HSE06 predicts that Ag2CdGeSeTe3 [Cm] (+1% uniaxial strain along [100]) has a computed electronic band gap of 0.6 eV.
HSE06 predicts that C2InPTa4 [P-6m2, No. 187] has a computed electronic band gap of 0.0 eV.
PBEsol+D3(BJ) gives Be2P3Pb2Sb [C2, No. 5] (lattice parameters set to Be2Sn2P3Sb values) a computed electronic band gap of 0.0 eV.
HISS predicts that NiAs-type niobium(II) sulfide ((10-10) plane strained biaxially by +1.5%) has a computed electronic band gap of 0.0 eV.
HISS predicts that AcAgOSe [P4/nmm, No. 129] ((110) plane strained biaxially by +1%) has a computed electronic band gap of 2.4 eV.
mBEEF gives Li2SrO2 [P-3m1] a computed electronic band gap of 5.0 eV.
PBEsol+SOC predicts that Fe3GeRh4 [P4/mmm, No. 123] (at a pressure of 8 GPa) has a computed electronic band gap of 0.0 eV.
GGA-PBEsol gives Ga4N3P [P3m1, No. 156] a computed electronic band gap of 0.0 eV.
EV93 predicts that Ga2S3 [R-3c] (on the lattice of In2S3) has a computed electronic band gap of 0.0 eV. In experiments on unstrained Ga2S3 (monoclinic, Cc), the band gap is 3.05 eV (single crystal, 300 K, thermoreflectance).
AM05 predicts that zinc-blende cadmium(II) selenide [F-43m, No. 216] ((110) plane strained biaxially by +2%) has a computed electronic band gap of 0.5 eV. Measurements on unstrained CdSe (sphalerite, F-43m) find a band gap of 1.7 eV (300 K, direct).
DSH predicts that MgAl2O4 spinel [Fd-3m] (-3% biaxial strain in the (110) plane) has a computed electronic band gap of 9.2 eV.
HSE06 gives OSbSe [I4/mmm, No. 139] (lattice parameters set to BiSeO values) a computed electronic band gap of 0.5 eV.